Calculated properties

compound  symmetry  system  theory  remark  result  experimental value
ScBS2O  Cc  -  MACE-MPA-0 (machine-learned potential)  -  formation energy -1.75 eV per atom  -
Mg2ZnCl6  C2/m  -  HSE06@PBE  -  theoretical band gap 6.05 eV  -
Au2InSn(100) slab  Pmn2_1  film 8.1 angstroms in thickness  DFT (PBEsol)  -  γ_surf 0.61 J/m²  -
GaP  -  (11-20) thin film, approximately 8 Å thick, with Sb on the outermost P sites  r²SCAN+rVV10  -  ionization energy 5.22 eV  -
BaPb2As2O8  P1  -  DFT (PBEsol)  -  energy of mixing ΔE_mix (reference states: Pb3As2O8 and Ba3As2O8, both in space group C2) 2.322 meV/atom  -
ordered PtS0.75SeTe0.25  Pm  nanosheet, 1 ML  PBE+D3(BJ)  -  cleaving energy 0.71 J/m²  -
orthorhombic SnSe  Pnma  nanosheet, 4-layer-thick film  DFT-LDA  -  EA 3.92 eV  SnSe (orthorhombic (GeS-type, Pnma)): electron affinity 4.03 eV ((100) face, photoemission plus optical absorption)
MgTa2O6  Amm2  -  DFT (PBEsol)  -  formation energy -2.73 eV per atom  -
NbMoSe2S2  P3m1  neutral molybdenum antisite on the niobium site (Mo_Nb), 24-atom supercell, referenced to the pure elements  DFT (PBE)  doubtful: it includes the strain energy of another functional's geometry  defect formation enthalpy ΔHf 0.41 eV  -
4H-Ag(10-10) slab  P6_3/mmc  film 10.2 angstroms in thickness  DFT (PBE)  -  γ_surf 0.78 J/m²  Ag (Fm-3m): mean surface energy 1.1 J/m²
WMoS4  Pmma  neutral S vacancy (next to 1 Mo and 2 W), 24-atom cell  r²SCAN+D3(BJ)  -  theoretical widest gap in the density of states around EF 0.429 eV; theoretical HOMO-LUMO energy gap ΔEHL 0.429 eV  undoped WMoS4 (alloy, P63/mmc): band gap 1.4 eV (photoluminescence at ambient conditions)
ordered WTe1.5S0.5  Cm  nanosheet, 2-layer-thick film  r2SCAN meta-GGA  doubtful  EA 3.79 eV  -
wolframite-type ScTaO4  P2/c  -  DFT (PBE)  doubtful: it includes the strain energy of another functional's geometry  formation energy -3.19 eV per atom  -
Pb2SSe  R-3m  (11-20) surface, 4.3 Å film  DFT (PBE)  -  EA 3.13 eV  -
B20 CoSi  -  -  r2SCAN meta-GGA  -  cell parameter a 4.384 Å  a = 4.438 Å (cubic chiral CoSi (B20))
Si3Ge2Sn(11-20) slab  P3m1  6.0 Å slab, dangling bonds saturated with H  HSE03  -  ionization energy 5.03 eV  -
CsKS(110) slab  F-43m  film 13.7 angstroms in thickness  HSE06@PBE  -  ionization energy 3.94 eV  -
Si4GeC3  P-43m  -  DFT (PBE)  -  ρ_calc 3.567 g/cm³; average distance from each atom to its closest neighbor 2.005 Å; cell parameter a 4.686 Å; average bond length from C to its 4 closest atoms 1.975 Å; average bond length from Ge to its 4 closest atoms 2.213 Å  -
Bi3SbS2Te4  Cm  (010) surface, 6.3 Å film  PBE+D4  -  theoretical band gap 0.59 eV  -
ordered Sr1.5Ca1.5AuZn  Amm2  -  PBE+D3  doubtful: it includes the strain energy of another functional's geometry  formation energy -0.38 eV per atom  -
BiSbTe3  C2/m  nanosheet, 2-layer-thick film  PBE+D3  -  EA 4.41 eV  -
Cd2Hg2MgZnTe6  C2  -  DFT (PBEsol)  doubtful: it relaxed to a cell whose proportions differ from the given one's by over 8%  formation energy -0.37 eV per atom  -
cubic SrF2  Fm-3m  selenium atom occupying a fluorine lattice site (Se_F), sublattice concentration 1/16  BLYP  -  net spin magnetization integrated over the cell 1 μB; largest local magnetic moment (spin contribution) 0.560 μB  -
ordered Al0.375Ga0.625As  Cm  -  r2SCAN meta-GGA  -  average bond length from Al to its 4 closest atoms 2.455 Å  -
B1 LiCl(001) slab  -  film 10.3 angstroms in thickness  PBE+D3  -  ionization energy 6.97 eV  -
SiGe2N4(010) slab  P2_1/m  film 6.0 angstroms in thickness  PBE0@PBE  -  theoretical band gap 3.34 eV  -
CuInS2(11-20) slab  P3m1  film 5.9 angstroms in thickness  DFT (PBE)  -  EA 4.58 eV  CuInS2 (chalcopyrite, I-42d): electron affinity 4.04 eV
Nb6CN2  P-3m1  neutral carbon vacancy (V_C), 36-atom simulation cell  DFT (PBEsol)  -  mean outward displacement of first-shell atoms from the defect site 0.028 Å; max. displacement of host atoms 0.029 Å  -
RbKGeF6(11-20) slab  P3m1  film 11.7 angstroms in thickness  DFT (PBE)  -  γ_surf 0.28 J/m²  -
NbSSe  P63mc  sheet, 4 layers  DFT (PBE)  doubtful  workfunction 5.86 eV  -
PtNiGe2(010) slab  P2_1/c  film 8.9 angstroms in thickness  DFT (PBE)  doubtful: it includes the strain energy of another functional's geometry  γ_surf 1.02 J/m²  -
TiNbC(11-20) slab  P3m1  film 4.6 angstroms in thickness  SevenNet-l3i5 (machine-learned potential)  -  γ_surf 2.54 J/m²  -